DFT results

According to evGW@r²SCAN, HgLi2SeSnTe3 [No. 8] (uniaxially strained by +2.4% along [010]) has a calculated minimum direct band gap of 1.469 eV. According to DFT (PBEsol), ordered Sr0.5Ca0.5PbTe0.5SeS0.5 [No. 6] has a calculated energy gap of 1.40 eV. At the r2SCAN meta-GGA level, Sc4N2O3 [C2/m] shows an εs of 20.9. According to HSE06 hybrid DFT, Al2PtTi [No. 225] has a N(E) within ~0.2 eV of EF of 0.334 states/eV per atom, a DOS spin polarization near EF of 73.47 % and a maximum site-projected spin moment of 1.646 Bohr magnetons. According to HISS+SOC, Na2TlInBr4 [P2/m] has a calculated minimum direct band gap of 3.554 eV. At the PBEsol+SOC level, Cs2H4Mg [No. 139] shows a calculated energy gap of 2.86 eV. According to mBEEF, CInZr2 [No. 160] has a mean atomic volume of 18.2 A^3/atom. According to PET-OMat-S (machine-learned potential), Ba3O9SrTa2 [No. 164] ((0001) in-plane biaxial strain of -1%) has a mean atomic volume of 15.9 A^3/atom. In the lab, unstrained Ba3O9SrTa2 (P63/mmc) shows a volume of 16.34 Å³/atom (diffraction). According to PET-MAD-S 1.6 (machine-learned potential), In2Ga2Sb3As [P3m1] (+3% biaxial strain in the (0001) plane, other dimensions held) (remark: without LO-TO splitting) has a highest-frequency Γ mode without LO–TO splitting of 211 cm⁻¹. According to rigid-ion Morse (force field), B1 magnesia (uniaxially strained by +0.8% along [110]) has a mean atomic volume of 9.6 A^3/atom. Experiment gives unstrained MgO (Fm-3m) a volume of 9.35 Å³/atom (300 K, diffraction). At the DFT (PBEsol) level, YScCu4 [C2/m] shows a lowest zone-center optical phonon frequency (negative if imaginary) of 93.25 cm⁻¹. According to HSE06 hybrid DFT, MgP2Zn2 [No. 164] has a ΘD (elastic) of 406.7 K.